Calculated properties

Task: estimate the DD-RSH-CAM result for ordered Sn0.5Si2.5N4 (Pm, #6) ([010]–[001] shear strain: +4.5%) (remark: doubtful: differences from other cells or methods may come from unequal k-meshes, smearings or other settings).
Answer: calculated minimum direct energy gap 5.654 eV

Task: estimate the HSE06 result for InGa2AlSb4 (P-42m, #111).
Answer: calculated minimum direct energy gap 0.827 eV, C44 39.73 GPa, isotropic Poisson ratio (VRH) 0.253, empirical Vickers hardness estimate 4.742 GPa, longitudinal sound speed in the polycrystalline material 4.261 km s⁻¹ and transverse elastic wave velocity in the polycrystal 2.449 km s⁻¹

Task: estimate the evGW0@PBEsol result for K3Ag3SbAs (R3m) (at 3 GPa).
Answer: calculated minimum direct energy gap 1.508 eV and median of the energy distribution of optical transitions 3.485 eV

Task: estimate the DD-r2SCANH result for LiTiCoSn (F-43m, #216) (keeping the LiTiRhSn lattice).
Answer: calculated minimum direct energy gap 1.648 eV and largest local magnetic moment (spin contribution) 0.001 Bohr magnetons

Q: What does vdW-DF3-opt2 give for Cs2YScSe4 (P-3m1, #164) (keeping the Cs2YScS4 lattice)?
A: The calculated minimum direct energy gap is 2.159 eV.

Q: What does r²SCAN give for low-temperature monoclinic BaBiO3 (P21/c)?
A: The calculated minimum direct energy gap is 1.094 eV.

Q: What does evGW0@PBEsol give for Li4NiPtSe4 (Cm, #8)?
A: The calculated minimum direct energy gap is 1.439 eV.

Q: What does HSE06 give for RuGa2 (Fddd, #70) ((001)-plane biaxial strain: +0.5%)?
A: The calculated minimum direct energy gap is 1.561 eV, the energy relative to the unstrained structure is 0.537 meV per atom and the mean in-plane stress σ∥ (positive = tensile) is 1.513 GPa.

Q: What does r2SCANh give for C5H5ClIN (P21/m, #11) (uniaxial strain ε = -2.25% along [001])?
A: The calculated minimum direct energy gap is 3.046 eV.

Task: estimate the HSE06@PBE result for HfGe2Si3N8 (Pm, #6).
Answer: calculated minimum direct energy gap 3.996 eV

Q: What does vdW-DF3-opt2 give for Ba2SeH2 (I4/mmm, #139)?
A: The calculated minimum direct energy gap is 2.037 eV.

Task: estimate the TPSSh result for YAgSe2 (C2/m, #12) (+3% (100) biaxial strain, out-of-plane dimension fixed).
Answer: calculated minimum direct energy gap 2.569 eV

Q: What does HSE06@PBE give for K6ZnCdH10 (I-42m, #121) ((001)-plane biaxial strain: +1%)?
A: The calculated minimum direct energy gap is 4.712 eV.

Q: What does optB86b-vdW give for Y3AlO6 (Cmc21, #36) (P = 9 GPa)?
A: The calculated minimum direct energy gap is 4.692 eV.

Task: estimate the MGGAC result for Mg2Zn3Te2O3 (P1, #1).
Answer: calculated minimum direct energy gap 1.682 eV

When Mg0.5Zn0.5O (alloy, P63mc) is measured, the band gap is 4.5 eV (film).
Task: estimate the HSE06 result for ordered Mg0.5Zn0.5O (R3m, #160).
Answer: calculated minimum direct energy gap 3.190 eV

Task: estimate the CAM-B3LYP result for Hg3SSe2 (P3m1, #156).
Answer: calculated minimum direct energy gap 2.236 eV

Task: estimate the PBEsol result for Cd5Hg3S8 (P3m1) (+1.6% biaxial strain in the (11-20) plane, other dimensions held).
Answer: calculated minimum direct energy gap 0.162 eV

Q: What does DD-r2SCANH give for SiI3At (Pmn21)?
A: The calculated minimum direct energy gap is 4.424 eV.

Q: What does LDA give for Li2MgZnF6 (P4/mmm)?
A: The calculated minimum direct energy gap is 5.389 eV.

Task: estimate the N12 result for Pb4Sn3S6Se (Cm, #8) (P = 1 GPa).
Answer: calculated minimum direct energy gap 0.313 eV

Q: What does DD-r2SCANH give for Al2GeSe (I-42d, #122) ((001)-plane biaxial strain: -0.8%)?
A: The calculated minimum direct energy gap is 2.138 eV.

Task: estimate the r²SCAN result for MgCdZn2O4 (R3m) (+3% biaxial strain in the (11-20) plane).
Answer: calculated minimum direct energy gap 0.653 eV

Task: estimate the GW (G₀W₀@PBE) result for Ga2Y3N5 (C2/m).
Answer: calculated minimum direct energy gap 2.448 eV

Q: What does LDA give for NaAs3O4Br2 (Amm2, #38)?
A: The calculated minimum direct energy gap is 1.824 eV.

Task: estimate the PBEsol result for Bi2WO6 (C2/m, #12) (uniaxial strain ε = -3% along [010]).
Answer: calculated minimum direct energy gap 2.185 eV

Q: What does LDA give for ordered Ga0.4Sc0.6N (C2/m, #12) (keeping the Ga2Al3N5 lattice)?
A: The calculated minimum direct energy gap is 1.205 eV.

Task: estimate the GW (G₀W₀@r2SCAN) result for Ba2PbO2S2 (P21/m, #11).
Answer: calculated minimum direct energy gap 2.578 eV

In the lab, unstrained ZnTe (F-43m) shows a band gap of 2.39 eV (2 K). In the lab, unstrained ZnTe (phase not stated) shows a hole mass of 0.6 m_e (weighted average).
Q: What does HSE06 give for ZnTe (P6422, #181) (-3.6% (11-20) biaxial strain, out-of-plane dimension fixed)?
A: The calculated minimum direct energy gap is 1.490 eV, the directionally averaged hole effective mass (harmonic mean) is 0.234 mₑ, the energy relative to the unstrained structure is 30.22 meV per atom and the mean in-plane stress σ∥ (positive = tensile) is -5.438 GPa.

Task: estimate the r2SCANh result for YVS4 (I41/a, #88).
Answer: calculated minimum direct energy gap 1.294 eV

Task: estimate the r2SCANh result for AgYIn2I6 (R3, #146) (keeping the KYIn2I6 lattice).
Answer: calculated minimum direct energy gap 3.443 eV

Q: What does GW (G₀W₀@r2SCAN) give for Sc2SSe2 (C2/m, #12)?
A: The calculated minimum direct energy gap is 2.749 eV.